DFT results

HSE06 run on Li2PbGeS3Se [No. 8] finished: calculated band gap = 2.76 eV
HSE06 run on ordered CsCl0.75Br0.25 [No. 139], (100)-oriented surface, film thickness 7.0 Å finished: calculated band gap = 5.39 eV
PBEsol run on Ti2MoWCo6Pt6 [No. 121] finished: calculated band gap = 0.00 eV
r2SCAN run on LiHg2InS4 [Pmn21] finished: calculated band gap = 1.27 eV
AM05 run on Cu2Fe2Co2Sn3Ge [Pmm2] finished: calculated band gap = 0.00 eV
OFR2 run on MgTiN2 [No. 166] finished: calculated band gap = 0.47 eV
HSE06 run on VW3CN3 [No. 156] finished: calculated band gap = 0.00 eV
WC run on BiInSe3 [No. 62] finished: calculated band gap = 1.16 eV [expt.: BiInSe3 (alloy, R-3m): band gap 0.85 eV (film, optical)]
LDA run on Ga2Sn2Bi [P4/mbm], (100) surface, 8.6 Å film finished: calculated band gap = 0.00 eV
HSE06 run on RuPt5Pd4 [No. 123], (110)-oriented surface, film thickness 5.8 Å finished: calculated band gap = 0.00 eV
WC run on ordered MgS0.5Te0.5 [No. 160], (11-20)-oriented surface, film thickness 8.5 Å finished: calculated band gap = 2.37 eV
HSE06 run on ordered Cd0.2Zn0.8S [No. 44], (100)-oriented surface, film thickness 3.8 Å finished: calculated band gap = 3.73 eV [expt.: Cd0.2Zn0.8S (alloy, F-43m): band gap 3.25 eV (film, 190 nm, optical absorption)]